Formula; Symmetry; Theory; Remark; Result; expt.
hexagonal NbB2; -; LAK; -; "a-axis length 3.113 Å; lattice parameter c 3.363 Å"; a = 3.111 Å (hexagonal)
pyrochlore La2Zr2O7; -; DFT-HSE06; -; a-axis length 10.783 Å; a = 10.793 Å (298 K)
orthorhombic YTe3; Cmcm, orthorhombic; PBE+D3; -; "a-axis length 4.234 Å; cell length b 25.165 Å; lattice parameter c 4.347 Å"; -
half-Heusler ZrCoSb; F-43m, cubic; r2SCAN+D3; -; a-axis length 6.036 Å; a = 6.068 Å (MgAgAs type (half-Heusler))
D023 HfAl3; -; BLYP; -; "a-axis length 4.037 Å; lattice parameter c 17.433 Å"; a = 3.99, c = 17.15 Å (X-ray diffraction)
marcasite CrSb2; -; DFT-r2SCAN; -; "a-axis length 6.084 Å; cell length b 6.957 Å"; a = 6.027, b = 6.874, c = 3.272 Å (diffraction, on the paper's own axes)
delafossite AgInO2; R-3m, rhombohedral; DFT-HSE06; -; "a-axis length 3.296 Å; lattice parameter c 18.886 Å"; a = 3.276, c = 18.875 Å (3-layer polytype, powder X-ray diffraction)
inverse spinel NiFe2O4; Imma; r2SCAN+U; -; "a-axis length 5.931 Å; cell length b 5.904 Å; lattice parameter c 8.333 Å"; -
cubic NdB6; Pm-3m, cubic; SCAN; -; a-axis length 4.118 Å; a = 4.127 Å (CaB6 type)
tetragonal HgF; I4/mmm, tetragonal; RPBE; -; "a-axis length 4.328 Å; lattice parameter c 10.875 Å"; a = 3.66, c = 10.9 Å (calomel type (D3_1))
cubic GdRh2; Fd-3m, cubic; DFT-PBEsol; -; a-axis length 7.460 Å; a = 7.47 Å (MgCu2 type, Rh-rich sample)
AlB2-type UB2; -; MS2; -; "a-axis length 3.031 Å; lattice parameter c 4.015 Å"; a = 3.14, c = 4 Å (AlB2 type)
antifluorite Li2S; Fm-3m, cubic; BEEF-vdW; -; a-axis length 5.707 Å; a = 5.71 Å (fluorite, X-ray diffraction)
orthorhombic Ag4V2O7; Pbca, orthorhombic; HSE06+D3; -; "a-axis length 10.728 Å; cell length b 13.985 Å; lattice parameter c 18.599 Å"; -
half-Heusler HfCoSb; F-43m; HSE06+D3; -; a-axis length 5.926 Å; a = 6.038 Å
spessartine (Mn3Al2Si3O12); -; AM05; -; a-axis length 11.627 Å; a = 11.62 Å (291.9 K, X-ray powder diffraction at 18.7 °C)
gray As; -; LAK; it relaxed far from the starting structure; "a-axis length 3.648 Å; lattice parameter c 15.305 Å"; a = 3.78, c = 10.59 Å (A7)
UO2; Fm-3m; r2SCANh; -; a-axis length 5.469 Å; a = 5.468 Å (fluorite)
monoclinic AlI3; P2_1/c, monoclinic; DFT-r2SCAN; -; "a-axis length 9.840 Å; cell length b 6.313 Å; lattice parameter c 12.245 Å; angle β between lattice vectors a and c 108.06 deg"; -
spinel MnCr2S4; Fd-3m; BEEF-vdW; -; a-axis length 10.164 Å; a = 10.129 Å (spinel)
B2 PdIn; -; DFT-HSE06; -; a-axis length 3.270 Å; a = 3.25 Å (B2)
monoclinic WO2; P21/c; r2SCAN+rVV10; -; "a-axis length 5.546 Å; cell length b 4.905 Å; lattice parameter c 5.657 Å; angle β between lattice vectors a and c 120.73 deg"; a = 4.86, c = 2.77 Å (distorted rutile, rutile-type subcell of distorted form, on the paper's own axes)
SrHI3O9; P21/c; r2SCANh; -; "a-axis length 7.067 Å; cell length b 16.074 Å; lattice parameter c 7.376 Å; angle β between lattice vectors a and c 93.12 deg"; -
cubic Ru2VGe; Fm-3m, cubic; vdW-DF2; -; a-axis length 6.172 Å; -